Relaxed structures from a DFT study of interstitial W in MoSi2 (P6222)

They can include metastable forms and reference structures, such as a clean host or a free molecule. Learned potentials proposed many of the starting structures, and made any amorphous part.

A periodic cell (Mo24Si48W, charge -4), relaxed in DD-RSH-CAM with forces of up to 0.22 eV/Å left:
73
Lattice="0 -7.9397 -6.5772 0 -7.9397 6.5772 -9.1679 0 -6.5772" pbc="T T T"
Si -8.02 -8.499 -10.989
Mo -8.074 -9.902 -8.794
Si -5.758 -8.727 -8.661
Si -8.079 -7.276 -8.732
Mo -5.738 -5.94 -8.66
Si -8.039 -4.54 -8.723
W -7.457 -12.983 -7.279
Si -4.616 -9.295 -6.562
Mo -6.917 -7.988 -6.575
Mo -2.278 -7.943 -6.615
Si -4.565 -6.662 -6.594
Si -6.911 -5.23 -6.583
Si -6.87 -2.616 -6.628
Si -9.155 -1.249 -6.616
Si -9.097 -14.587 -6.492
Si -6.957 -10.639 -6.49
Mo -4.528 -11.96 -6.411
Si -6.064 -13.833 -5.714
Si -3.438 -8.613 -4.457
Si -5.714 -7.34 -4.494
Mo -8.115 -5.97 -4.533
Mo -3.391 -5.976 -4.502
Si -8.024 -3.128 -4.548
Si -3.391 -11.243 -4.369
Mo -5.753 -9.915 -4.387
Mo -1.149 -9.879 -4.419
Si -8.113 -8.548 -4.36
Si -1.139 -7.238 -4.382
Si -5.793 -4.595 -4.408
Mo -5.768 -1.973 -4.394
Si -8.064 -11.217 -4.338
Si -1.227 -4.582 -4.323
Si -3.482 -3.321 -4.347
Mo -8.028 -13.777 -4.162
Si -5.744 -15.363 -4.134
Si -5.753 -12.379 -4.086
Si -8.317 -4.436 -2.691
Mo -5.604 -6.125 -2.506
Si -3.403 -7.323 -2.384
Si -5.657 -8.598 -2.276
Si -3.498 -15.254 -2.167
Mo -1.126 -13.834 -2.19
Si -3.419 -12.558 -2.158
Mo -8.072 -9.918 -2.222
Mo -3.415 -9.914 -2.23
Si -1.128 -8.575 -2.19
Si -7.971 -7.135 -2.222
Mo -1.229 -5.952 -2.179
Si -3.516 -4.686 -2.161
Si -1.236 -3.298 -2.183
Mo -3.534 -2.039 -2.154
Si -5.759 -11.153 -2.094
Si -1.224 -11.168 -2.1
Si -5.84 -3.485 -2.099
Si -4.413 -6.66 -0.387
Mo -6.705 -8.022 -0.174
Si -2.292 -13.109 0.01
Mo -4.613 -11.851 0.014
Si -4.582 -9.224 -0.018
Si -0.075 -9.23 0.044
Mo -2.328 -7.907 0.019
Si -0.061 -6.638 -0.026
Si -2.339 -5.245 0.025
Mo -0.036 -3.921 -0.019
Si -2.308 -2.656 -0.013
Si -2.377 -10.519 0.069
Mo -0.234 -11.67 0.191
Si -3.481 -8.574 2.205
Si -1.201 -7.256 2.22
Si -1.191 -4.593 2.169
Mo -1.28 -9.821 2.296
Mo -3.463 -5.952 2.29
Si -1.088 -8.517 4.399

A periodic cell (Mo24Si48W, charge -1, net moment 1 μB), relaxed in DD-RSH-CAM with forces of up to 0.34 eV/Å left:
73
Lattice="0 -7.9397 -6.5772 0 -7.9397 6.5772 -9.1679 0 -6.5772" pbc="T T T"
Si -8.009 -8.638 -11.049
Si -8.171 -4.53 -9.05
Si -7.93 -7.38 -8.928
Mo -8.006 -9.941 -8.805
Si -5.669 -8.615 -8.826
Mo -7.293 -5.751 -7.35
Si -6.777 -2.464 -6.868
Si -9.162 -14.63 -6.635
Si -6.856 -13.233 -6.645
Mo -9.146 -11.947 -6.65
Si -6.838 -10.658 -6.604
Si -9.163 -9.322 -6.618
Si -4.59 -9.274 -6.619
Mo -2.288 -7.978 -6.603
Si -4.722 -6.663 -6.643
Mo -6.893 -8.205 -6.487
Si -6.842 -4.337 -5.659
Mo -8.028 -13.943 -4.534
Si -5.716 -12.565 -4.507
Si -7.982 -11.252 -4.509
Si -3.341 -3.305 -4.471
Si -3.416 -11.295 -4.431
Mo -5.665 -10.008 -4.39
Mo -1.151 -9.924 -4.39
Si -8.062 -8.632 -4.413
Si -3.453 -8.627 -4.43
Si -5.727 -7.321 -4.439
Si -1.097 -7.333 -4.425
Mo -8.101 -6.026 -4.369
Mo -3.389 -6.004 -4.418
Si -1.134 -4.679 -4.449
Mo -5.697 -2.059 -4.435
Si -8.225 -3.277 -4.254
Si -5.332 -4.617 -4.127
W -5.548 -13.95 -2.504
Si -3.402 -12.616 -2.28
Si -5.745 -11.362 -2.284
Mo -8.053 -9.932 -2.305
Si -5.66 -8.633 -2.28
Si -3.417 -15.258 -2.229
Mo -1.16 -13.942 -2.209
Si -1.174 -11.301 -2.235
Mo -3.398 -9.967 -2.248
Si -1.077 -8.61 -2.222
Si -8.052 -7.325 -2.235
Si -3.407 -7.348 -2.243
Mo -5.696 -6.026 -2.2
Mo -1.078 -5.978 -2.235
Si -7.98 -4.68 -2.227
Si -3.335 -4.661 -2.218
Si -5.744 -3.297 -2.175
Si -1.174 -3.319 -2.216
Mo -3.405 -2.016 -2.23
Si -2.312 -13.25 -0.065
Mo -4.567 -11.911 -0.076
Si -2.26 -10.647 -0.08
Si -4.521 -9.279 -0.066
Mo -6.855 -7.984 -0.074
Mo -2.27 -8.008 -0.072
Si -4.52 -6.685 -0.078
Si -2.231 -5.279 -0.058
Mo -4.553 -3.998 -0.074
Mo -0.047 -3.891 0.037
Si -2.284 -2.67 -0.021
Si -0.024 -1.354 -0.047
Si -0.039 -6.826 0.065
Mo -3.345 -6.017 2.046
Mo -1.151 -9.979 2.136
Si -5.625 -7.392 2.054
Si -3.419 -8.641 2.151
Si -1.157 -7.331 2.181
Si -1.196 -4.677 2.154
Si -1.135 -8.629 4.35

A periodic cell (Mo24Si48W, charge -3, net moment 1 μB), relaxed in DD-RSH-CAM with forces of up to 0.21 eV/Å left:
73
Lattice="0 -7.9397 -6.5772 0 -7.9397 6.5772 -9.1679 0 -6.5772" pbc="T T T"
Si -8.036 -8.506 -10.984
Mo -8.081 -9.899 -8.796
Si -5.751 -8.701 -8.667
Si -8.075 -7.278 -8.729
Mo -5.732 -5.942 -8.663
Si -8.028 -4.54 -8.723
W -7.498 -13.011 -7.306
Si -4.614 -9.282 -6.572
Mo -6.909 -7.984 -6.566
Mo -2.276 -7.923 -6.601
Si -4.567 -6.659 -6.581
Si -6.904 -5.232 -6.576
Si -6.864 -2.617 -6.623
Si -9.155 -1.251 -6.617
Si -9.121 -14.591 -6.479
Si -6.957 -10.643 -6.506
Mo -4.613 -3.921 -6.548
Si -6.084 -13.811 -5.738
Si -8.022 -3.136 -4.552
Si -5.71 -7.316 -4.458
Mo -8.101 -5.974 -4.525
Mo -3.396 -5.965 -4.47
Si -3.425 -11.244 -4.401
Mo -5.726 -9.925 -4.4
Mo -1.165 -9.884 -4.424
Si -3.443 -8.605 -4.448
Si -8.112 -8.547 -4.365
Si -1.14 -7.243 -4.368
Si -5.78 -4.609 -4.381
Mo -5.758 -1.979 -4.375
Si -8.052 -11.217 -4.343
Si -1.22 -4.58 -4.322
Si -3.477 -3.305 -4.349
Mo -8.02 -13.779 -4.164
Si -5.748 -15.36 -4.149
Si -5.746 -12.389 -4.089
Si -8.36 -4.422 -2.699
Mo -5.579 -6.096 -2.401
Si -5.667 -8.593 -2.261
Si -3.385 -7.325 -2.35
Si -3.49 -15.233 -2.171
Mo -1.157 -13.837 -2.22
Si -3.431 -12.56 -2.168
Mo -8.054 -9.911 -2.226
Mo -3.429 -9.917 -2.225
Si -1.126 -8.583 -2.19
Si -7.97 -7.143 -2.223
Mo -1.214 -5.951 -2.173
Si -3.458 -4.658 -2.207
Si -1.215 -3.288 -2.186
Mo -3.509 -2.005 -2.152
Si -5.751 -11.156 -2.091
Si -1.244 -11.166 -2.102
Si -5.873 -3.451 -2.129
Si -4.398 -6.74 -0.301
Mo -6.719 -8.027 -0.137
Si -2.3 -13.122 0.013
Si -4.588 -9.254 -0.008
Si -0.065 -9.234 0.042
Mo -2.31 -7.926 0.022
Si -0.045 -6.641 -0.017
Si -2.325 -5.247 0.004
Mo -4.572 -4.045 0.035
Mo -0.035 -3.919 -0.021
Si -2.31 -2.654 -0.025
Si -2.371 -10.526 0.068
Mo -0.23 -11.678 0.19
Si -3.481 -8.575 2.211
Si -1.191 -7.263 2.214
Mo -3.495 -5.941 2.238
Si -1.214 -4.585 2.16
Mo -1.269 -9.824 2.293
Si -1.098 -8.518 4.4

A periodic cell (Mo24Si48W, charge +1, net moment 1 μB), relaxed in HSE06 with forces of up to 0.28 eV/Å left:
73
Lattice="0 -7.9397 -6.5772 0 -7.9397 6.5772 -9.1679 0 -6.5772" pbc="T T T"
Si -7.914 -8.544 -10.854
Mo -7.984 -9.898 -8.76
Si -5.665 -8.589 -8.773
Si -7.986 -7.283 -8.79
Mo -5.694 -5.961 -8.776
Si -7.943 -4.626 -8.781
Si -9.029 -6.557 -6.741
Si -9.143 -14.54 -6.572
Si -6.878 -13.184 -6.58
Si -6.87 -10.6 -6.572
Si -4.61 -9.242 -6.571
Mo -6.875 -7.927 -6.564
Si -4.577 -6.633 -6.559
Si -6.855 -5.244 -6.56
Mo -4.599 -3.968 -6.583
Si -6.825 -2.669 -6.608
Mo -9.113 -11.859 -6.548
Mo -2.265 -7.966 -6.529
Si -8.94 -1.26 -6.288
Si -1.145 -4.725 -4.524
Si -5.626 -15.238 -4.394
Mo -7.99 -13.904 -4.39
Si -5.746 -12.572 -4.395
Si -7.995 -11.265 -4.419
Mo -5.727 -9.922 -4.397
Mo -1.124 -9.909 -4.352
Si -8.139 -8.585 -4.362
Si -3.469 -8.591 -4.388
Si -5.745 -7.298 -4.378
Si -1.099 -7.311 -4.388
Mo -3.454 -5.959 -4.398
Mo -8.057 -5.911 -4.41
Si -5.75 -4.612 -4.38
Si -7.972 -3.293 -4.383
Si -3.424 -3.329 -4.427
Mo -5.696 -1.984 -4.391
Si -3.481 -11.275 -4.307
Si -1.139 -3.604 -2.466
Si -3.38 -12.527 -2.166
Si -5.737 -11.251 -2.214
Mo -8.032 -9.977 -2.216
Mo -3.458 -9.912 -2.208
Si -5.734 -8.588 -2.2
Si -1.09 -8.582 -2.202
Si -3.496 -7.293 -2.231
Mo -5.752 -5.956 -2.209
Mo -1.125 -5.976 -2.239
Si -7.997 -4.578 -2.164
Si -3.459 -4.628 -2.222
Si -5.749 -3.311 -2.193
Mo -3.425 -2 -2.157
Si -3.465 -15.222 -2.142
Si -1.141 -11.171 -2.146
Si -8.068 -7.246 -2.122
Mo -1.086 -13.635 -2.045
Si -1.129 -1.685 -1.391
Mo -2.335 -7.92 -0.127
Si -2.295 -5.259 -0.083
Si -2.332 -13.188 0.006
Si -2.3 -10.625 -0.045
Si -4.575 -9.224 -0.004
Si -0.002 -9.243 -0.001
Mo -6.844 -7.926 0.013
Si -4.572 -6.623 -0.024
Mo -4.574 -3.978 0.004
Mo -0.022 -3.916 -0.019
Si -2.389 -2.769 0.196
Si -1.17 -6.879 1.675
Mo -1.177 -10.06 2.071
Si -3.292 -8.586 2.182
Mo -3.409 -5.947 2.156
Si -1.135 -4.512 2.274
W -1.161 -7.966 3.641

A periodic cell (Mo24Si48W, charge +1, net moment 1 μB), relaxed in DD-RSH-CAM with forces of up to 0.17 eV/Å left:
73
Lattice="0 -7.9397 -6.5772 0 -7.9397 6.5772 -9.1679 0 -6.5772" pbc="T T T"
Si -7.911 -8.541 -10.852
Mo -7.982 -9.898 -8.761
Si -5.667 -8.588 -8.771
Si -7.987 -7.28 -8.791
Mo -5.694 -5.957 -8.776
Si -7.944 -4.63 -8.781
Si -9.025 -6.553 -6.743
Si -9.142 -14.541 -6.574
Si -6.881 -13.187 -6.579
Mo -9.117 -11.861 -6.55
Si -6.869 -10.602 -6.571
Si -4.612 -9.243 -6.571
Mo -6.882 -7.927 -6.562
Si -4.579 -6.635 -6.56
Si -6.853 -5.244 -6.561
Si -6.82 -2.669 -6.608
Mo -2.267 -7.963 -6.53
Si -8.932 -1.264 -6.283
Si -1.144 -4.73 -4.523
Si -5.628 -15.234 -4.394
Mo -7.99 -13.903 -4.391
Si -5.749 -12.571 -4.396
Si -7.998 -11.264 -4.416
Mo -5.727 -9.918 -4.395
Mo -1.124 -9.908 -4.352
Si -8.136 -8.587 -4.362
Si -3.466 -8.592 -4.389
Si -5.748 -7.298 -4.378
Si -1.1 -7.31 -4.389
Mo -3.454 -5.961 -4.401
Mo -8.05 -5.914 -4.406
Si -5.745 -4.61 -4.381
Si -7.972 -3.292 -4.385
Si -3.422 -3.329 -4.425
Mo -5.695 -1.98 -4.391
Si -3.485 -11.276 -4.309
Si -1.136 -3.605 -2.466
Si -3.382 -12.528 -2.169
Si -5.737 -11.25 -2.215
Mo -8.029 -9.978 -2.209
Mo -3.458 -9.912 -2.206
Si -5.734 -8.589 -2.199
Si -1.093 -8.582 -2.203
Si -3.495 -7.292 -2.23
Mo -5.753 -5.956 -2.211
Mo -1.132 -5.977 -2.234
Si -7.994 -4.578 -2.166
Si -3.462 -4.629 -2.222
Si -5.746 -3.309 -2.193
Mo -3.426 -1.999 -2.154
Si -3.467 -15.219 -2.143
Si -1.139 -11.168 -2.146
Si -8.07 -7.25 -2.126
Mo -1.085 -13.63 -2.047
Si -1.128 -1.685 -1.382
Mo -2.333 -7.918 -0.125
Si -2.296 -5.262 -0.081
Si -2.333 -13.193 0.003
Mo -4.595 -11.908 -0.008
Si -2.301 -10.623 -0.045
Si -4.575 -9.224 -0.003
Si -0.004 -9.241 -0.004
Mo -6.844 -7.927 0.011
Si -4.572 -6.622 -0.024
Mo -4.577 -3.984 0.003
Mo -0.02 -3.918 -0.021
Si -2.393 -2.77 0.194
Si -1.167 -6.865 1.675
Mo -1.172 -10.062 2.066
Si -3.297 -8.587 2.181
Mo -3.413 -5.945 2.158
Si -1.135 -4.505 2.274
W -1.167 -7.97 3.635
